DFT results

lanthanum bismuth titanium oxide LaBiTi2O6 (P4/mmm, tetragonal), at 12 gigapascals by DFT (PBEsol) -> lattice constant a 3.837 Å, lattice constant c 7.774 Å, density 7.829 g/cm³, mean distance to the nearest neighbour 2.077 Å, shortest distance from Ti to its first shell of neighbours 1.922 Å, longest distance from Ti to its first shell of neighbours 1.956 Å
rutile-type zirconia by r2SCAN meta-GGA -> theoretical band gap 4.09 eV [measured: ZrO2 (phase not stated): band gap = 5.8 eV]
D023-ZrGa3 by DFT (PBE) -> density of states within about 0.2 eV of the Fermi level 0.229 states/eV per atom
trigonal tellurium by DFT-LDA -> volume 31.0 Å³/atom [measured: volume = 33.99 Å³/atom (diffraction)]
B2 AgLi by DFT (PBE) -> volume 16.1 Å³/atom [measured: volume = 15.90 Å³/atom (diffraction)]
GaBNP (P3m1, trigonal) by r²SCAN+rVV10 -> density of states within about 0.2 eV of the Fermi level 0.143 states/eV per atom, mean Fermi velocity 11.97 10⁵ m/s
B2NP (P-6m2) by rVV10 -> volume 12.7 Å³/atom
normal spinel zinc orthostannate by MACE-MPA-0 (machine-learned potential) -> shear modulus (Hill average) 48.62 GPa, Young's modulus (Hill average) 131.9 GPa, elastic constant C11 189.6 GPa, elastic constant C12 134.1 GPa, elastic constant C44 70.81 GPa, Poisson's ratio (Hill average) 0.356
WGeSi2O8 (C2/m, monoclinic), +1% strain applied along the [010] axis by DFT (PBEsol) -> longest distance from W to its first shell of neighbours 1.979 Å, mean transverse strain -0.293 %
Cd2STe (P-4m2), +1.5% biaxial strain in the (110) plane by r2SCAN meta-GGA (remark: without LO-TO splitting) -> highest zone-center phonon 228 cm-1
strontium tin sulfide Sr2SnS4 (Ama2, orthorhombic), biaxially strained by -1.2% in the (010) plane by MACE-MPA-0 (machine-learned potential) -> volume 27.2 Å³/atom [measured: unstrained Sr2SnS4 (Ama2): volume = 26.61 Å³/atom (diffraction)]
SiC7 (P-43m, cubic), biaxially strained by +0.8% in the (001) plane by DFT (PBE) -> volume 7.0 Å³/atom